DFT results

When the (11-20) facet of CaNiO3 [R-3c] (slab thickness = 10.6 Å) is calculated with PBEsol, the E_surf is 0.97 J/m².
When the (010) facet of Ba2SrPd [Immm] (slab thickness = 9.1 Å) is calculated with r2SCAN, the computed band gap is 0.00 eV.
As measured, Zn2SiO4 (R-3) has a volume of 12.52 Å³/atom (diffraction). When Zn2SiO4 [R-3] is calculated with r2SCAN+D3(BJ), the atomic volume is 12.3 Å³ per atom.
We ran HISS on a lanthanum atom occupying an yttrium lattice site (La_Y) in YCuSe2 [P21/c] (site fraction 1/8) and found that its computed widest gap in the density of states around EF is 2.265 eV and its computed HOMO-LUMO energy gap ΔEHL is 2.265 eV.
When a silicon atom occupying an arsenic lattice site (Si_As) (site 1 of 2) in CaAsSe3 [P1] (site fraction 1/6) is calculated with PBEsol, the a is 5.744 Å, the length of lattice vector b is 5.839 Å, the unit-cell edge length c is 8.123 Å, the average distance from the impurity site to the 3 nearest atoms is 2.323 Å and the volume change per atom is 0.633 %.
In the lab, La2Cu2O5 (Pbam) shows a volume of 12.52 Å³/atom (296 K, diffraction). We ran r2SCAN on La2Cu2O5 [Pbam] and found that its atomic volume is 12.4 Å³ per atom.
We ran PBEsol on a cobalt atom occupying an iron lattice site (Co_Fe) in Fe4Pd5 [I4/mmm] (site fraction 1/12) (remark: doubtful: the result may have an error that comes from the set-up or the analysis) and found that its energy of substitution is -0.02 eV.
We ran HSE06 on the (11-20) facet of KLuO2 [R-3m] (slab thickness = 10.1 Å) and found that its VBM depth below vacuum is 4.45 eV.
In experiments on MgSiO3 (enstatite, Pbca), the band gap is 8.8 eV (300 K, normal-incidence specular reflectance). We ran PBEsol+D3 on high-pressure clinoenstatite (MgSiO3) [C2/c] and found that its computed widest gap in the density of states around EF is 4.681 eV and its computed HOMO-LUMO energy gap ΔEHL is 4.681 eV.
When the neutral zirconium self-interstitial (Zr_i) in Zr2CoAl8 [P4/mmm] (33-atom supercell) is calculated with HSE06, the mean density of states in a window of roughly ±0.4 eV centred on EF is 0.308 states/eV per atom.
We ran EAM (force field) on Co2Ni2Cu [P-3m1] and found that its compression modulus is 162 GPa.
We ran HSE06+D3(BJ) on a free-standing 2D crystal of Hf3TiTe8 [R-3m] (2-layer) (remark: doubtful) and found that its mean density of states in a window of roughly ±0.2 eV centred on EF is 0.130 states/eV per atom.
When the (0001) facet of V2WMo2 [R-3m] (slab thickness = 4.4 Å) is calculated with HSE06, the work function is 3.55 eV.
We ran HSE06 on Zn substituting for Ag in Mg2La3Ag [P4/mmm] (1 in 4) and found that its mean density of states in a window of roughly ±0.4 eV centred on EF is 0.864 states/eV per atom.
We ran r2SCAN on the (10-10) facet of Y3NiGa3Si2 [P-62m] (slab thickness = 5.9 Å) and found that its work function is 3.37 eV.
When LaGaSbBi [C2221] is calculated with r2SCAN+SOC, the computed band gap is 0.00 eV.
When a neutral missing bromine atom (v_Br) in Ba4SbSe2Br [I4/mmm] (32-atom supercell, elemental reference states) is calculated with PET-OMat-S+D3(BJ) (machine-learned potential), the ΔEf is 4.48 eV.
We ran HISS on a thin (11-20)-oriented layer of MgYAu4Zn2 (thickness ~9 Å, Cu replacing the outermost Au atoms) and found that its computed band gap is 0.00 eV.
When ZrTiSn2Se8 [P3m1] is calculated with SCAN0, the computed widest gap in the density of states around EF is 1.683 eV and the computed HOMO-LUMO energy gap ΔEHL is 1.683 eV.
When MgLa4Zn [P4/mmm] is calculated with rev-vdW-DF2, the mean density of states in a window of roughly ±0.4 eV centred on EF is 1.191 states/eV per atom.
When Co4Ga3Al [P4/mmm] is calculated with PBEsol, the E_form is -0.41 eV per atom.
We ran PBEsol on the (001) facet of LiLaGe2 [Pnma] (slab thickness = 16.2 Å) and found that its E_surf is 1.09 J/m².
We ran HSE06 on Pd substituting for Rh in Ca4RhAg3 [R-3m] (1 in 4) and found that its mean density of states in a window of roughly ±0.4 eV centred on EF is 0.411 states/eV per atom.
When a neutral missing copper atom (v_Cu) (16-fold site) in UCu5 [F-43m] (24-atom supercell) is calculated with PBEsol, the mean density of states in a window of roughly ±0.4 eV centred on EF is 1.500 states/eV per atom, the spin polarisation of the electronic states near the Fermi level is 65.10 % and the largest single-site spin moment (m_max) is 1.532 Bohr magnetons.
When the (110) surface of Ba2LuWO6 [Fm-3m] (5.9 Å film) is calculated with PBEsol, the E_surf is 1.22 J/m².
We ran HSE06 on IrSn4 [C2/m] and found that its mean density of states in a window of roughly ±0.4 eV centred on EF is 0.275 states/eV per atom.
When the (110) facet of HfTiTaPd [P4mm] (slab thickness = 11.4 Å) is calculated with PBEsol, the mean density of states in a window of roughly ±0.2 eV centred on EF is 1.175 states/eV per atom.
When the (11-20) facet of YAlCO [R-3m] (slab thickness = 5.2 Å) is calculated with HSEsol, the computed band gap is 0.97 eV.
When a neutral missing copper atom (v_Cu) in Ta4CuGa [I422] (24-atom supercell, elemental reference states) is calculated with r2SCAN+SOC (remark: doubtful: it includes the strain energy of another functional's geometry), the ΔEf is 2.40 eV.
We ran r2SCAN+D3(BJ) on a tellurium atom occupying a nickel lattice site (Te_Ni) in O1-NiO2 (site fraction 1/9) and found that its a is 2.830 Å and its average distance from the impurity site to the 6 nearest atoms is 1.935 Å.
We ran HSE06 on MgZn2F6 [P-31m] and found that its a is 5.129 Å, its unit-cell edge length c is 4.458 Å, its density is 4.399 g/cm3, its average nearest-neighbour interatomic distance is 2.032 Å and its minimum interatomic distance is 2.030 Å.
We ran r2SCAN on FeCoPt4Ni4 [P4mm] and found that its atomic volume is 12.8 Å³ per atom.